Q: What does DFT (PBEsol) give for Cd2HgZnTeSe2S in Pm?
A: The compression modulus is 53 GPa.

Task: estimate the MGGAC result for Ag₂CuAu₃ in C2/m.
Answer: calculated electronic band gap 0.00 eV

Q: What does hybrid DFT (HSE06) give for CuPdYMg in F-43m (remark: doubtful: it includes the strain energy of another functional's geometry)?
A: The ΔEf is -0.56 eV/atom.

Q: What does hybrid DFT (HSE06) give for Al₃AuY₃Si₂ in P-62m?
A: The volume per atom is 19.7 Å³/atom.

Task: estimate the N12 result for ScCu₃S₄ in Cmmm.
Answer: volume per atom 15.1 Å³/atom

Q: What does LAK give for MoWSiGe₃ in Amm2?
A: The ΔEf is 0.02 eV/atom.

Task: estimate the PBE0 result for ZrSSe in P2₁/m (remark: doubtful: it includes the strain energy of another functional's geometry).
Answer: structural energy difference relative to the P3m1 form -0.65 meV atom⁻¹

Q: What does optB88-vdW give for D022 VPd3 in I4/mmm (+2% biaxial strain in the (001) plane)?
A: The magnetic moment is 0.17 Bohr magnetons per atom.

Q: What does DFT (r2SCAN) give for Ge₃Si₂C in P3m1 (+1% equibiaxial strain in (10-10), other strain components zero) (remark: without LO-TO splitting)?
A: The ω_max(Γ) is 734 1/cm.

Q: What does MACE-MPA-0 (machine-learned potential) give for Fe2Co4AlGaC2 in I4/mmm?
A: The ΔEf is -0.18 eV/atom.

Q: What does HISS give for In₄YAs₅ in I-4m2?
A: The volume per atom is 29.1 Å³/atom.

Q: What does r2SCAN+rVV10 give for BeSrSbH in P3m1 (under uniaxial strain of +3% in the [0001] direction)?
A: The volume per atom is 19.4 Å³/atom.

Q: What does hybrid DFT (HSE06) give for c-BAs ((110) plane strained biaxially by +2%)?
A: The calculated direct gap Eg,dir is 3.737 eV, the elastic strain energy is 12.31 meV atom⁻¹ and the mean in-plane normal stress in the tension-positive convention is 7.107 GPa.
Experimentally, unstrained BAs (zinc blende, F-43m) has a smallest direct gap of 4.12 eV (300 K, spectroscopic ellipsometry).

Q: What does AFQMC give for CdBeO₂ in Pmn2₁?
A: The atomization energy per atom is 4.499 eV/atom.

Q: What does SevenNet-0 (machine-learned potential) give for PdRu₂W in P4/mmm?
A: The lowest optical phonon frequency at Γ (imaginary shown as negative) is 70.71 1/cm.

Q: What does DFT (PBEsol) give for Mg2ZrPt4Ge in P4/mmm?
A: The DOS within ~0.2 eV of EF is 0.579 states/eV per atom.

Task: estimate the DFT (r2SCAN) result for HgZnO₂ in C2/c ((001) plane strained biaxially by -4.5%) (remark: without LO-TO splitting).
Answer: ω_max(Γ) 628 1/cm

Q: What does PBEsol+D3 give for Na₃K₂H₅ in C2/m (remark: doubtful: it includes the strain energy of another functional's geometry)?
A: The ΔEf is -0.22 eV/atom.

Q: What does SCAN+rVV10 give for In₂Sn₂STe₄ in P-3m1?
A: The DOS within ~0.2 eV of EF is 0.110 states/eV per atom.

Q: What does PET-OMAD-S (machine-learned potential) give for In₄S₄TeSe in Imm2?
A: The ΔEf is -0.48 eV/atom.

Task: estimate the DFT (r2SCAN) result for Ni₇Ag in P4/mmm (remark: doubtful: two programs disagree under PBEsol).
Answer: c-axis length 14.15 Å

Task: estimate the DFT (r2SCAN) result for Zn₂Ag₂Ca₃P₄ in P-3m1.
Answer: ΔEf -0.82 eV/atom

Q: What does MS2 give for PtNiCu2Al4 in Pmmm?
A: The ΔEf is -0.53 eV/atom.

Q: What does DFT (r2SCAN) give for GaRh₂CaGe in I4mm?
A: The ΔEf is -0.83 eV/atom.

Task: estimate the DFT (r2SCAN) result for Pd₃NiNb₄Ta₄ in I4mm (under 6 GPa).
Answer: a 4.590 Å, c-axis length 18.36 Å, theoretical density 12.65 g cm⁻³, average nearest-neighbor distance 2.699 Å, shortest Nb–neighbor distance in the first coordination shell 2.770 Å and distance from Nb to its farthest first-shell neighbor 3.273 Å

Task: estimate the EV93 result for CdTl₂F₄ in I4/mmm (at the lattice parameters of Tl₂ZnF₄).
Answer: average high-frequency dielectric constant 3.418, n_avg (long-wavelength limit, mean over directions) 1.849 and Δn (ne − no) 0.008

Task: estimate the DFT (PBEsol) result for InIrMn₂ in F-43m (remark: not the ground state).
Answer: ΔEf 0.15 eV/atom

Q: What does DFT (PBEsol) give for Nb₂PbO₆ in C2/m ((001) plane strained biaxially by +1.5%) (remark: without LO-TO splitting)?
A: The ω_max(Γ) is 816 1/cm.

Q: What does DFT (LDA) give for SnCdLi₂Te₄ in I-42m?
A: The ΔEf is -0.48 eV/atom.

Q: What does PET-OMat-S (machine-learned potential) give for Ti3Pt2Si in P4/mmm?
A: The C44 is 78.51 GPa, the ν (Hill average) is 0.313, the polycrystalline longitudinal sound velocity is 5.054 km s⁻¹, the polycrystalline transverse sound velocity is 2.639 km s⁻¹ and the Debye temperature from elastic constants is 355.2 K.

Task: estimate the hybrid DFT (HSE06) result for AlIn₄NSb₄ in R3m.
Answer: calculated electronic band gap 0.00 eV

Q: What does DFT (r2SCAN) give for TiSi4C5 in I-4 (+1.2% biaxial strain in the (001) plane)?
A: The elastic strain energy is 3.357 meV atom⁻¹ and the mean in-plane normal stress in the tension-positive convention is 4.062 GPa.